Calculated properties

According to MACE-MPA-0 (machine-learned potential), CuGaOS in P3m1 has a bulk modulus K of 81 GPa.

At the r2SCAN level, Mg₄ZrSnO₈ in P2/m (+4.5% biaxial strain in the (001) plane) (remark: doubtful) shows a reciprocal of the direction-averaged inverse hole effective mass of 1.524 m_e.

According to HSE06@PBE, Cs2Au4CdS4 in Ibam has a calculated smallest direct gap of 3.099 eV.

According to rev-vdW-DF2, zinc blende lead selenide has an E − E_rocksalt of 275.5 meV atom⁻¹.

According to PBEsol, Ga₃Al₂N₂Sb₃ in Cm has a volume of 19.8 Å3/atom.

At the PBEsol level, TiFe in Pm-3m shows a volume of 12.4 Å3/atom. Experiment gives it a volume of 13.18 Å³/atom (diffraction).

According to r2SCAN, ordered GaAs₀.₂₅Sb₀.₇₅ in Cm (at 2 GPa) has a calculated smallest direct gap of 0.197 eV. When GaAs0.25Sb0.75 (alloy, F-43m) at ambient pressure is measured, the band gap is 0.68 eV (polycrystal, 300 K, optical).

According to PET-OMat-S (machine-learned potential), InAl₂Bi₃ in P3m1 has a volume of 35.8 Å3/atom.

At the PET-OMat-S (machine-learned potential) level, TaCd3 in Pm-3m (+0.5% biaxial strain in the (001) plane) shows a volume of 20.0 Å3/atom.

At the SevenNet-l3i5 (machine-learned potential) level, Co2Cu in P4/mmm (remark: without LO-TO splitting) shows a maximum zone-center phonon frequency (no LO-TO splitting) of 334 1/cm.

According to r²SCAN+rVV10, NbMoS4 in Cm has a formation energy from the elements of -1.17 eV per atom.

At the SevenNet-l3i5 (machine-learned potential) level, BiInGa2O6 in P-3m1 shows a lowest q = 0 optical phonon frequency ν_opt (minus sign if imaginary) of 57.98 1/cm.

At the PBE+D3(BJ) level, ordered ZrS₁.₅Se₀.₅ in P3m1 shows a C13 of 9.14 GPa, a C33 of 46.21 GPa and a C44 of 12.89 GPa.

According to LDA, Sn₂Ge₂SeSTe₂ in Pm (+3% biaxial strain in the (001) plane) has a volume of 26.2 Å3/atom.

According to PET-MAD-S 1.6 (machine-learned potential), cubic spinel cadmium indate (on the lattice of ZnIn2O4) has a bulk modulus K of 219 GPa.

At the PBE level, ordered Ge₀.₁₂₅Si₀.₈₇₅ in P4̄3m shows a volume of 20.8 Å3/atom.

At the SCAN level, BaSrZr₂O₆ in P4/mmm (remark: doubtful: it includes the strain energy of another functional's geometry) shows a formation energy from the elements of -3.66 eV per atom.

According to PBEsol, ScTaO4 in Cmmm (on the lattice of VTaO4) has an average nearest-neighbor distance of 1.956 Å and a mean distance between the scandium site and the 6 closest atoms of 2.028 Å.

According to PBE, Cd₂SbI in P4/mmm has a volume of 30.1 Å3/atom.

At the MACE-MPA-0 (machine-learned potential) level, HfZrWN₃ in P3m1 (remark: without LO-TO splitting) shows a maximum zone-center phonon frequency (no LO-TO splitting) of 477 1/cm.

At the MACE-MPA-0 (machine-learned potential) level, AgCuAl in P3m1 shows a bulk modulus K of 94 GPa.

At the GFN1-xTB (tight binding) level, In5GaP6 in P3m1 (-0.75% uniaxial strain along [0001]) shows a strain energy of 0.480 meV atom⁻¹ and a longitudinal stress in uniaxial tension (+) or compression (−) of -0.733 GPa.

At the r2SCAN level, ordered Si₀.₅Ge₀.₂₅Sn₀.₂₅ in Pmm2 (+1% biaxial strain in the (001) plane) shows a volume of 24.4 Å3/atom.

At the PBE+D3(BJ) level, B₄N₃P in P6̄m2 shows a G_H of 59.89 GPa, a VRH Young's modulus of 150.9 GPa, a C11 of 615.0 GPa, a C12 of 208.1 GPa and a C13 of -3.18 GPa.